Simulation summary

Task: estimate the HSE03 result for Pt₅Zn₃ (Pbam, no. 55).
Answer: volume 14.6 Å³ per atom

Task: estimate the CHGNet 0.3.0 (machine-learned potential) result for Mg₂Pd (Fm3̄m, no. 225).
Answer: volume 21.3 Å³ per atom

Task: estimate the LDA result for Heusler MnCo₂Si (Fm3̄m, no. 225) (+1.6% biaxial strain in the (001) plane).
Answer: volume 10.6 Å³ per atom
Experimentally, unstrained MnCo2Si (Fm-3m) has a volume of 11.09 Å³/atom (diffraction).

Q: What does SevenNet-l3i5 (machine-learned potential) give for WCo₄ (I4/m, no. 87)?
A: The volume is 11.6 Å³ per atom.

Q: What does PBEsol give for Ga₂Al₄Sb₃As₃ (P3m1, no. 156)?
A: The volume is 25.8 Å³ per atom.

Task: estimate the MACE-MPA-0 (machine-learned potential) result for RbIn₂TiCl₆ (R3, no. 146) (+0.75% biaxial strain in the (0001) plane).
Answer: volume 33.1 Å³ per atom

Task: estimate the PBEsol result for Hf₃Zr₂CrN₆ (P2/m, no. 10).
Answer: volume 11.0 Å³ per atom

Q: What does r2SCAN give for Ti₇Nb₆ (R3̄m, no. 166)?
A: The volume is 18.1 Å³ per atom.

Task: estimate the PBEsol result for BaNi₂Ga₅ (Immm, no. 71).
Answer: volume 17.8 Å³ per atom

Task: estimate the r2SCAN result for Tl4CdHgSi2Te8 (P-42m).
Answer: volume 32.7 Å³ per atom

Task: estimate the SevenNet-l3i5 (machine-learned potential) result for LaY₂Co₄Sn₂ (C2/m, no. 12).
Answer: volume 20.0 Å³ per atom

Task: estimate the PBEsol result for Ti₂MoGa₂ (P4/mbm, no. 127).
Answer: volume 15.4 Å³ per atom